Calculations on KYTe$_{2}$ in R3m with DFT (LDA) yield a V/N of 33 Å^3/atom.
Calculations on Ga2O3 in R-3 with rMS-RPBEl (remark: doubtful: the cell isn't fully relaxed) yield a V/N of 10 Å^3/atom. Measurements on Ga2O3 (C2/m) find a volume of 10.44 Å³/atom (273 K, diffraction).
Calculations on VCu5 in Cmmm with HISS (remark: not the ground state; doubtful: the cell isn't fully relaxed) yield a V/N of 13 Å^3/atom.
With PET-OMAD-S (machine-learned potential), we obtain for Cs2Te5 in C2/m a V/N of 40 Å^3/atom.
Calculations on CsBe$_{4}$As$_{3}$ in P4/mmm with SCAN+rVV10 yield a V/N of 19 Å^3/atom.
With PBE0+SOC, we obtain for AgGa2PTe2 in I-4m2 a V/N of 27 Å^3/atom.
Calculations on Ti$_{3}$TaN in Pm-3m with hybrid DFT (HSE06) yield a V/N of 14 Å^3/atom.
With PET-OMat-S (machine-learned potential), we obtain for FePt$_{2}$Cd in P4/mmm a V/N of 16 Å^3/atom.